Hf2NbMn3 [P4/mmm, no. 123] by DFT-LDA => theoretical band gap 0.00 eV
HfVO4 [Pmmm] by HSE (remark: doubtful) => theoretical band gap 2.01 eV
HfTiTaPd(110) surface [P4mm, no. 99], 9.1 Å thick by DFT-LDA => theoretical band gap 0.00 eV
HfCo6Zn5, (010) film, about 12 Å thick ({110} on the underlying cubic axes), with Hg for the outermost Zn by HSE => theoretical band gap 0.00 eV
hcp aluminum by HSE => theoretical band gap 0.00 eV [measured: Al (phase not stated): band gap 0 eV (a metal, no gap)]
Bi2Se2Te(100) surface [Immm, no. 71], 12.7 Å thick by TASK => theoretical band gap 1.57 eV [measured: bulk Bi2Se2Te (alloy, R-3m): band gap 0.25 eV (ARPES at 10-80 K)]
VNi2Al3(110) surface [P4/mmm, no. 123], 7.8 Å thick by rMS-RPBEl => theoretical band gap 0.00 eV
K2Na2HgAs2 [R-3m], (11-20) surface, 10.6 Å film by HISS => theoretical band gap 1.33 eV
CuZn2Al [Pmmn, no. 59] by HISS => theoretical band gap 0.00 eV
Pd8InGa2(001) surface [Immm, no. 71], 6.1 Å thick by GGA-PBEsol => theoretical band gap 0.00 eV
RuPdGa2 [Fm-3m, no. 225] by DFT-LDA => theoretical band gap 0.00 eV
Ta2MnFe(110) surface [P4/mmm, no. 123], 8.6 Å thick by HSE => theoretical band gap 0.00 eV
SrRuGa, (101) film, about 8 Å thick (on the ordered crystal's own axes) by r²SCAN => theoretical band gap 0.00 eV
NbZnGa(100) surface [P4/nmm, no. 129], 3.7 Å thick by GGA-PBEsol => theoretical band gap 0.00 eV
Au4CuGa(010) surface [Cmmm, no. 65], 16.3 Å thick by HSE => theoretical band gap 0.00 eV
Sc2AlNbO7(010) surface [Cm, no. 8], 13.3 Å thick by r2SCAN+rVV10 => theoretical band gap 4.18 eV